Simulation summary

zinc-blende Si₀.₅Ge₀.₅ (F4̄3m), (110) slab, 5.9 Å film, hydrogen-capped | DFT-HSE06 | electron affinity (EA): 2.90 eV
ordered Zr₀.₂Ti₀.₈N (C2/m) | PET-MAD-S 1.6 (machine-learned potential) | bulk modulus B0: 240 GPa
InAlO₃ (R32), N at the O position (next to 2 Al and 2 In), 1 in 24 | DFT-r2SCAN | a: 5.200 Å | lattice constant c: 13.62 Å | ⟨d⟩ from the doped site to its 4 NNs: 2.059 Å | atomic volume change ΔΩ/Ω0: 0.533 %
ordered Zr₀.₅Ti₀.₅Si₂ (F222), (110) slab, 4.3 Å film | DFT-PBEsol (remark: doubtful: the cells may differ in a second way, such as a distortion that only some of them made, so their differences needn't come from the stated change) | N(E) within ~0.2 eV of EF: 0.475 states/eV per atom
Ga2AlP3 (P3m1), neutral Al-on-Ga antisite (site 3 of 4), 48-atom cell, from the pure elements | MS2 (remark: doubtful: it includes the strain energy of another functional's geometry) | ΔEf: -0.73 eV
HfZrO4 (P21), (001) surface, 15.9 Å film | MACE-MPA-0 (machine-learned potential) (remark: doubtful: the cells may differ in a second way, such as a distortion that only some of them made, so their differences needn't come from the stated change) | surface energy per unit area: 2.25 J/m2
GaBN₂ (P3m1), neutral antisite B on the Ga sublattice, 36-atom cell, from the pure elements | PET-OMat-S (machine-learned potential) | ΔEf: -1.73 eV
InAlN2 (P3m1), (11-20) surface, 9.9 Å film | PET-OMat-S (machine-learned potential) | surface energy per unit area: 1.30 J/m2
ordered In₁.₅Al₀.₅BSb₃ (P2), Si at the Sb position (next to 1 B), 1 in 12 | DFT-PBEsol | energy of substitution: 0.34 eV
Zr2AlN (P63/mmc), neutral Al vacancy, 32-atom cell, from the pure elements | PET-OMat-S (machine-learned potential) | ΔEf: 2.57 eV
cubic Sr2NiWO6 (Fm-3m) | DFT-PBE | formation energy from the elements: -2.38 eV/atom
SnZnSe₂ (R3m) | PBE+D3(BJ) | formation energy from the elements: -0.40 eV/atom
ScCd₃, (0001) thin film, about 10 Å thick | DFT-PBEsol (remark: doubtful) | N(E) within ~0.2 eV of EF: 0.662 states/eV per atom
tantalum (Im3̄m), (110) slab, 9.4 Å film | DFT-r2SCAN | calculated bandgap: 0.00 eV; vs experiment: bulk Ta (Im-3m): band gap = 0 eV (a metal, no gap)
Hf₂NbTi₅Si₈ (Pmm2), Na at the Hf position (site 1 of 2), 1 in 4 | DFT-PBEsol | N(E) within ~0.4 eV of EF: 0.586 states/eV per atom
3R-niobium disulfide | GFN1-xTB (tight binding) (remark: doubtful: it relaxed to a cell whose proportions differ from the given one's by over 8%) | N(E) within ~0.4 eV of EF: 0.993 states/eV per atom
HfNi₃ (R3̄m), (0001) slab, 6.3 Å film | r2SCAN+rVV10 | vacuum work function: 4.73 eV
ordered In₀.₂Ga₀.₈As₀.₈Sb₀.₂ (R3m), (112̄0) slab, 4.1 Å film | HSEsol | electron affinity (EA): 3.52 eV
vacancy-ordered double perovskite Rb2TeCl6 (Fm-3m), neutral Cl vacancy, 36-atom cell | PBEsol0 (remark: doubtful) | calculated largest energy gap near the Fermi level: 2.396 eV; vs experiment: undoped Rb2TeCl6 (Fm-3m): optical gap = 2.38 eV (300 K, diffuse reflectance)
GeSiO4 (P-421m) | PET-OMat-S+D3(BJ) (machine-learned potential) | volume per atom: 8.7 Å3/atom
RuNiAl₂ (Fm3̄m), Ga at the Al position, 1 in 16 | DFT-r2SCAN | N(E) within ~0.4 eV of EF: 0.342 states/eV per atom
InGaAlP₃ (P3m1), (112̄0) slab, 4.0 Å film | DFT-PBEsol | surface energy per unit area: 0.65 J/m2
Li₃Ag₃Sn₂ (Pmm2), Bi at the Sn position (site 1 of 2), 1 in 8 | DFT-PBE | energy of substitution: 0.08 eV
Ga2TeSe, sheet | DFT-r2SCAN | a: 3.933 Å | mean distance to the closest neighbouring atom: 2.504 Å | height difference Δz between the highest and lowest atoms: 4.846 Å | mean bond length at the Se site for 3-fold coordination: 2.517 Å